crystal; symmetry; experimental value; method; V/N [Å³/atom]
KInS2; C2/c, #15; volume = 27.91 Å³/atom (diffraction); DFT (LDA); 26
Sc3CrO6; R-3, #148; -; optB88-vdW; 11